Simulation summary

crystal & symmetry & case & experiment & method & remark & result \\
\hline
TiHfAu & P-3m1, No. 164 & - & - & r²SCAN & doubtful & room-temperature resistivity 114.3 micro-ohm cm \\
LaYMo$_{2}$N$_{6}$ & Amm2, No. 38 & -1.5% (010) biaxial strain & - & r²SCAN & - & lattice parameter a 6.069 angstrom; cell parameter along the b axis 3.527 angstrom; c 13.20 angstrom; crystal density 5.921 g/cm³; mean nearest-neighbor separation 1.957 angstrom; minimum first-shell coordination distance d$_{min}$ of Y 2.413 angstrom \\
HfRuCoGa & F-43m & - & - & HSE & without LO-TO splitting & highest optical phonon frequency at Γ 242 1/cm \\
FeGa & P6/mmm, No. 191 & - & FeGa (R-3m): volume = 13.33 Å³/atom (diffraction) & r²SCAN & - & V/N 14.8 Å³ per atom \\
AlB$_{4}$N$_{5}$ & I-4, No. 82 & - & - & BEEF-vdW & without LO-TO splitting & highest optical phonon frequency at Γ 1025 1/cm \\
Y$_{4}$S$_{4}$TeSe & C2/m, No. 12 & - & - & DFT-LDA & doubtful: it includes the strain energy of another functional's geometry & formation enthalpy -2.02 eV/atom \\
SrInSn & P6$_{3}$mc, No. 186 & - & - & DFT-LDA & - & density of electronic states g(E) within roughly 0.2 eV on either side of the Fermi level 0.533 states/eV per atom \\
ZrAuAl$_{2}$ & P4/mmm, No. 123 & - & - & HSE & - & compression modulus 125 GPa \\
MgZn2As2 & P-3m1 & - & - & r²SCAN & doubtful & average κ$_{L}$ at 300 K 2.480 W/m-K; κ$_{L}$ (⊥ c, 300 K) 2.703 W/m-K; directionally averaged lattice thermal conductivity at 300 K without isotope scattering 2.492 W/m-K \\
ZrNbSiC & P-6m2, No. 187 & keeping the ZrNbAlC lattice & - & r²SCAN-L & - & density of electronic states g(E) within roughly 0.2 eV on either side of the Fermi level 0.526 states/eV per atom \\
La3YSe6 & P3m1 & - & - & GGA-PBEsol & - & reciprocal of the direction-averaged inverse hole effective mass 0.341 mₑ; shear modulus (VRH average) 15.41 GPa; VRH-averaged elastic modulus E 42.20 GPa; elastic stiffness coefficient c$_{11}$ 83.48 GPa; elastic stiffness coefficient c$_{12}$ 56.67 GPa \\
Pd$_{3}$In & Pm-3m, No. 221 & under uniaxial strain of +0.8% in the [110] direction & - & WC & - & calculated energy band gap 0.00 eV \\
SrGa$_{2}$P$_{2}$ & R-3m, No. 166 & - & - & r²SCAN+SOC & - & V/N 22.4 Å³ per atom \\
HfTiSi & P4/nmm, No. 129 & uniaxial [110] strain of +2.4%, laterally clamped & - & DFT-LDA & - & density of electronic states g(E) within roughly 0.2 eV on either side of the Fermi level 0.803 states/eV per atom; strain energy E$_{s}$ 7.146 meV atom⁻¹; uniaxial stress (tension positive) 6.074 GPa \\
chalcopyrite zinc germanium phosphide & I-42d, No. 122 & - & - & DFT-LDA & - & lowest optical phonon frequency at Γ (imaginary shown as negative) 99.53 1/cm \\
Mg2Zn5Te7 & R3m & - & - & r²SCAN & - & electron band mass 0.14 mₑ \\
beta-NiMn & - & under uniaxial strain of -1.6% in the [110] direction & - & r²SCAN & - & lowest optical phonon frequency at Γ (imaginary shown as negative) 257.3 1/cm \\
ZrMoC$_{2}$ & R3m, No. 160 & - & - & r²SCAN & - & density of electronic states g(E) within roughly 0.2 eV on either side of the Fermi level 0.061 states/eV per atom \\
In$_{2}$GaAsSb$_{2}$ & I-4m2, No. 119 & - & - & r²SCAN+SOC & - & V/N 30.8 Å³ per atom \\
BeCd$_{3}$Se$_{2}$Te$_{2}$ & Cmm2, No. 35 & - & - & r²SCAN & - & formation enthalpy -0.62 eV/atom \\
Cd$_{6}$ZnS$_{2}$Se$_{5}$ & R3m, No. 160 & - & - & GGA-PBEsol & - & V/N 26.3 Å³ per atom \\
CdBi2HfO6 & R3 & - & - & r²SCAN+D3(BJ)-ATM & without LO-TO splitting & highest optical phonon frequency at Γ 663 1/cm \\
Pb5SnS4Se2 & P-3m1 & +2.4% biaxial strain in the (11-20) plane & - & LC-ωPBE & - & V/N 27.5 Å³ per atom \\
CaSnTe$_{2}$ & P4/mmm, No. 123 & - & - & RPA@r²SCAN & - & formation enthalpy -1.06 eV/atom \\
MnRuPtAl & F-43m, No. 216 & - & - & GGA-PBEsol & - & V/N 13.5 Å³ per atom \\
Sr2Ag2MgO2Se2 & I4/mmm & - & - & HSE & - & calculated direct gap E$_{g}$,dir 1.934 eV \\
WMoS3Te & P3m1 & - & - & PBEsol+SOC & - & calculated direct gap E$_{g}$,dir 0.574 eV \\
Rb2LaBiSe4 & P2/m & - & - & GGA-PBEsol & doubtful & electron band mass 0.33 mₑ \\
Fe$_{3}$Ni$_{3}$Zn$_{2}$C$_{2}$ & Fmmm, No. 69 & - & - & PET-OMat-S (machine-learned potential) & - & compression modulus 196 GPa \\
NaAgS & P4/nmm, No. 129 & - & - & GGA-PBEsol & - & V/N 19.1 Å³ per atom \\
Rb2Pt & Fm-3m & on the lattice of Cs2Pt & - & r²SCAN & - & mean nearest-neighbor separation 3.530 angstrom; avg. NN distance at the Rb site (4 neighbors) 3.530 angstrom \\
ScGaCu$_{2}$O$_{4}$ & P-3m1, No. 164 & superlattice with a 1 + 1 repeat & - & GGA-PBEsol & - & compression modulus 154 GPa \\